Compound, Space group, System, Theory, Remark, Result, lab value
ordered Ge0.75Si0.25, Cm, +2.25% shear strain between [001] and [010], DFT-PBE, -, strain energy Es 2.215 meV atom⁻¹; shear component of the stress tensor 1.378 GPa, -
ordered Cd0.5Zn0.5O, P-6m2, -, DFT-PBE, -, compression modulus 115 GPa, -
WTaS4, P-6m2, -, rev-vdW-DF2, -, enthalpy of formation -1.1 eV/atom, -
HfZrN, Cmmm, -1% uniaxial strain along [010], DFT-r2SCAN, -, "near-Fermi-level density of states (DOS, window half-width ≈ 0.2 eV) 0.409 states/eV per atom; strain energy Es 1.493 meV atom⁻¹; σ (uniaxial, tension positive) -3.114 GPa", -
ordered InP0.75Sb0.25, Amm2, +2.4% uniaxial strain along [010], DFT (LDA), -, "strain energy Es 3.792 meV atom⁻¹; σ (uniaxial, tension positive) 1.862 GPa", -
FeScO3, R32, on the lattice of FeGaO3, DFT-PBEsol, -, isotropic shear modulus μ (Hill approximation) 82.90 GPa; polycrystalline Young's modulus (Hill) 223.8 GPa; maximum atom-resolved spin moment 3.228 μB, "unstrained FeScO3 (R3c): ordered moment = 3.71 μB (for Fe, 5 K, neutron powder diffraction)"
Ni2ReSn, Fm-3m, -, WC, -, calculated band gap 0.0 eV, -
Na2HfVO4, P4/mmm, -, DFT (LDA), -, "near-Fermi-level density of states (DOS, window half-width ≈ 0.2 eV) 0.332 states/eV per atom; DOS spin polarization near EF 53.43 %; maximum atom-resolved spin moment 1.738 μB", -
AuAgZn2, Fm-3m, "+2.4% biaxial strain in the (001) plane, other dimensions held", DFT-PBEsol, -, "near-Fermi-level density of states (DOS, window half-width ≈ 0.2 eV) 0.243 states/eV per atom; average Fermi velocity 14.09 10⁵ m/s; strain energy Es 12.06 meV atom⁻¹; ⟨σ∥⟩ (tension positive) 5.080 GPa", -
SnGeO2, P4mm, -, rev-vdW-DF2, -, relative energy E_rel (reference: P4/nmm ordering) 4.205 meV atom⁻¹, -
tantalum pentoxide (Ta2O5), Cm, -, DFT-PBEsol, -, calculated band gap 3.2 eV, Ta2O5 (phase not stated): band gap = 4.1 eV (approximate value)
InLi7O4, C2/m, -, DFT-PBEsol, -, "calculated direct gap Eg,dir 1.210 eV", -
CsCl-type cesium auride, -, -, DFT-PBE, -, calculated band gap 1.1 eV, "optical gap = 2.6 eV (CsCl type, 298 K)"
silicon diselenide (SiSe2), Ibam, -2.4% uniaxial strain along [001], HSE03, -, "calculated direct gap Eg,dir 2.470 eV", -
zirconium silicate (ZrSiO4), Pmc2_1, -, PBE+rVV10L, doubtful: it includes the strain energy of another functional's geometry, enthalpy of formation -2.9 eV/atom, "ZrSiO4 (zircon, I41/amd): formation enthalpy = -2033.4 kJ/mol"
boron nitride (BN), F-43m, -2% biaxial strain in the (001) plane, GFN1-xTB (tight binding), -, strain energy Es 12.91 meV atom⁻¹; ⟨σ∥⟩ (tension positive) -18.08 GPa, -
HfGe2VO8, C222, -, DFT-PBE, -, ρ 5.871 g/cm³; average nearest-neighbor distance ⟨dNN⟩ 1.933 angstrom; a-axis lattice constant 5.373 angstrom; length of lattice vector b 9.840 angstrom; length of lattice vector c 5.378 angstrom; mean distance between the vanadium site and the 6 closest atoms 1.949 angstrom, -
Nb7Mo, Pm-3, -, PET-MAD-S 1.6 (machine-learned potential), -, enthalpy of formation 0.0 eV/atom, -
CoNiGe2, Pmn2_1, +6.75% shear strain between [001] and [010], DFT (LDA), -, "near-Fermi-level density of states (DOS, window half-width ≈ 0.2 eV) 0.396 states/eV per atom", -
Ta2Nb4C3, Cm, -, DFT (LDA), -, "near-Fermi-level density of states (DOS, window half-width ≈ 0.2 eV) 0.380 states/eV per atom; relative energy taking the C2/m atomic ordering with 50% unlike-species pairs as zero -0.284 meV atom⁻¹", -
Zn2GeSiN4, P21, -3% biaxial strain in the (001) plane, MACE-MPA-0 (machine-learned potential), -, cell volume per atom 11 Å^3/atom, -
β-PbO, Pbcm, +6.75% shear strain between [001] and [100], HSE06@PBE, -, calculated band gap 2.9 eV, "unstrained PbO (massicot (β), Pbcm): band gap = 2.8 eV (approximate value)"
ordered Si0.5Ge0.5, Imm2, -, DFT-PBEsol, -, enthalpy of formation 0.0 eV/atom, -
NbO, Pm-3m, -1% biaxial strain in the (001) plane, MACE-MPA-0 (machine-learned potential), -, minimum optical phonon frequency ω_min at the Γ point (imaginary modes negative) 49.13 cm⁻¹, -